Formula & Space group & Case & Theory & Average volume per atom [Å^3/atom] & experimental value \\
\hline
boron nitride & F-43m & - & PET-OMat-S+D3(BJ) (machine-learned potential) & 5.9 & volume 5.91 Å³/atom (diffraction) \\
CuAsF4 & Cmmm & at 12 GPa & DFT-PBEsol & 11.8 & - \\
NaSnSb & P4/nmm & - & WC & 32.5 & - \\
V5Mn2B7 & Cmmm & - & DFT-PBE & 9.9 & - \\
PdWS3Se & P3m1 & under 4.5 GPa & rev-vdW-DF2 & 17.6 & - \\
RuS2 & Pnnm & - & MACE-MPA-0 (machine-learned potential) & 15.7 & RuS2 (Pa-3): volume 14.72 Å³/atom (diffraction) \\
La2ScAlO6 & P4/mmm & at 4 GPa & PET-OMat-S (machine-learned potential) & 12.0 & - \\
Fe2CoPd2Ni & Amm2 & under uniaxial strain of +1.5% in the [010] direction & DFT-PBE & 12.9 & - \\